Simulation summary

AsSeCl, neutral Cl vacancy in a sheet, 36-atom cell; PBEsol+D3(BJ); largest on-site spin moment 0.055 Bohr magnetons
GdBiO3 in Cm; rMS-RPBEl; largest on-site spin moment 6.809 Bohr magnetons
Sc12Al4PO23 in P1, triclinic; r²SCAN+rVV10; largest on-site spin moment 0.451 Bohr magnetons
Ag2HfCl6, Pb(Ag) in a sheet, 1 in 8; HISS; largest on-site spin moment 0.134 Bohr magnetons
(100) FeSb2O6 surface in P42/mnm, tetragonal, 4.7 Å film; PBEsol (remark: doubtful: the result may have an error that comes from the set-up or the analysis); largest on-site spin moment 3.438 Bohr magnetons
orthorhombic europous iodide in Pbca, orthorhombic; r2SCAN; largest on-site spin moment 6.986 Bohr magnetons
VOF (vanadium(III) oxyfluoride) in P41212, tetragonal, (001) face, 4.6 Å film; r²SCAN+D3(BJ)-ATM; largest on-site spin moment 1.730 Bohr magnetons
Cr5Ir in P4/mmm, tetragonal; PBEsol (remark: doubtful); largest on-site spin moment 0.000 Bohr magnetons; spin polarization P close to the Fermi level 1.95 %
CsCl-type iron monoaluminide; r2SCAN; largest on-site spin moment 0.867 Bohr magnetons [lab value: ordered moment = 0 μB (for Fe)]
(100) dittmarite-type KH2MnPO5 surface, 11.3 Å film; HSE06 (remark: not the ground state); largest on-site spin moment 4.603 Bohr magnetons
SrSnO3 (strontium tin oxide) in Imma, orthorhombic, Ir(Sr), 1 in 8; DD-PBE0 (remark: doubtful: the result may have an error that comes from the set-up or the analysis); largest on-site spin moment 2.249 Bohr magnetons
VGe2O6 in C2/c; HSE06; largest on-site spin moment 0.835 Bohr magnetons